First-principles data

orthorhombic indium oxide (space group Pbcn), -1.2% uniaxial strain along [001] by CHGNet 0.3.0+D3(BJ) (machine-learned potential) → mean atomic volume 12.5 Å³/atom [expt.: unstrained In2O3 (R-3c): volume = 12.61 Å³/atom (diffraction)]
B1 lithium chloride, +1% biaxial strain in the (111) plane by GW (G₀W₀@LDA) → theoretical Eg (direct) 9.071 eV [expt.: unstrained LiCl (NaCl structure, Fm-3m): band gap = 9.5 eV (approximate value)]
orthorhombic Cd2SSe (space group Pmn2_1) by Stillinger-Weber (force field) → energy difference ΔE with respect to the Pmc21 ordered configuration 2.029 meV/atom
tetragonal AlGa2InSb4 (space group P-4m2), -1.5% biaxial strain in the (100) plane by DFT-PBE → strain energy 4.022 meV/atom, mean biaxial stress (tension positive) -1.373 GPa
tetragonal BaCaO6Ti2 (space group P4/mmm), +1.5% biaxial strain in the (001) plane by DFT-PBEsol (remark: doubtful) → harmonic average of the effective mass of holes over crystal directions 1.191 m_0
orthorhombic Hg2MgO4Zn (space group Pmmm), at 4 GPa by MACE-MPA-0 (machine-learned potential) → mean atomic volume 12.7 Å³/atom
monoclinic CoGe3Ni3Si (space group Pm) by DFT-r2SCAN → mean atomic volume 12.8 Å³/atom
PdNi (space group P-6m2), +2.25% biaxial strain in the (10-10) plane by DFT (LDA) → net magnetization 0.50 Bohr magnetons per atom
rhombohedral AsS3Tl3 (space group R3m), at 0.5 GPa by DFT-PBEsol → mean atomic volume 25.2 Å³/atom [expt.: AsS3Tl3 (R3m) at ambient pressure: volume = 26.41 Å³/atom (diffraction)]
trigonal Hf2N3Nb (space group P-3m1) by SevenNet-0 (machine-learned potential) → mean atomic volume 11.6 Å³/atom
orthorhombic Cu2NiSn (space group Pmmn), +4.5% biaxial strain in the (001) plane by DFT-PBEsol → mean atomic volume 13.8 Å³/atom [expt.: unstrained Cu2NiSn (Fm-3m): volume = 13.26 Å³/atom (diffraction)]
GeSi3 (space group Pmn21) by DFT-r2SCAN → lowest optical-branch frequency at the BZ center (negative for an imaginary mode) 80.16 cm⁻¹
hexagonal C2SiV (space group P6_3mc) by DFT-PBEsol → density 3.955 g cm⁻³, average nearest-neighbour interatomic distance 1.902 Å, unit-cell parameter a 3.088 Å, cell parameter along the c axis 10.48 Å, average distance from the V site to its 4 nearest neighbors 1.945 Å
orthorhombic titanium monosilicide (space group Cmmm) by RPBE → mean atomic volume 14.9 Å³/atom
silicon-III by RPBE (remark: doubtful; without LO-TO splitting) → highest optical phonon frequency at Γ 438 cm⁻¹ [expt.: Si (diamond cubic, Fd-3m): highest zone-centre phonon = 520 cm⁻¹ (single crystal, micro-Raman)]
Au3P (space group P-3m1) by SevenNet-l3i5 (machine-learned potential) → elastic modulus C11 116.4 GPa, elastic modulus C12 163.0 GPa, elastic modulus C13 90.17 GPa, elastic modulus C33 80.69 GPa, elastic modulus C44 4.55 GPa
rhombohedral BrGa2P (space group R3m) by DFT (LDA) → incompressibility 30 GPa
trigonal tellurium, +0.75% uniaxial strain along [1-100] by DFT-PBEsol → mean atomic volume 32.2 Å³/atom [expt.: unstrained Te (P3121): volume = 34.00 Å³/atom (diffraction)]
Fe2PCl (space group P4mm) by rev-vdW-DF2 (remark: doubtful) → mean atomic volume 16.1 Å³/atom
wurtzite GeSi by MS2 (remark: doubtful: it includes the strain energy of another functional's geometry) → E_form 0.06 eV/atom
Ni3Ag3Al2 (space group Pmm2) by DFT-r2SCAN → density of states within about 0.2 eV of the Fermi energy 0.504 states/eV per atom
hexagonal Co6TaW (space group P-6m2) by WC → density of states within about 0.2 eV of the Fermi energy 0.972 states/eV per atom
WC-type niobium nitride, +3% uniaxial strain along [1-100] by DFT-PBE → lowest optical-branch frequency at the BZ center (negative for an imaginary mode) 488.8 cm⁻¹
trigonal Cu2GaInO4 (space group P-3m1) by revTPSS → theoretical Eg (direct) 1.067 eV
rhombohedral As2B5P3 (space group R3m), -1.5% uniaxial strain along [0001] by DFT-HSE06 → theoretical energy gap 1.79 eV
tetragonal MgO4Zn3 (space group I-42m), +3% biaxial strain in the (001) plane by DFT (LDA) → theoretical energy gap 1.19 eV [expt.: MgO4Zn3 (alloy, P63mc): band gap = 3.83 eV (film, optical absorption)]
monoclinic Ca2In2O5 (space group C2/c) by DFT-PBEsol → longitudinal sound speed in the polycrystalline material 5.799 km s⁻¹, transverse acoustic velocity vT in polycrystalline form 3.023 km s⁻¹, θD^el 422.3 K
orthorhombic iron(III) niobate (space group Cmmm) by DFT-PBE (remark: not the ground state) → maximum local spin moment 3.727 Bohr magnetons
Zr2Ir (space group I4/mcm), -0.5% biaxial strain in the (001) plane by DFT-PBEsol → mean atomic volume 19.6 Å³/atom
trigonal GeSi2Sn (space group P3m1) by DFT (LDA) → mean atomic volume 22.9 Å³/atom
monoclinic Ag3Co2Ru (space group P2/m) by DFT (LDA) → mean atomic volume 13.8 Å³/atom
tetragonal GeN8Si5 (space group I-4), +1.5% uniaxial strain along [110] by DFT (LDA) → theoretical energy gap 3.54 eV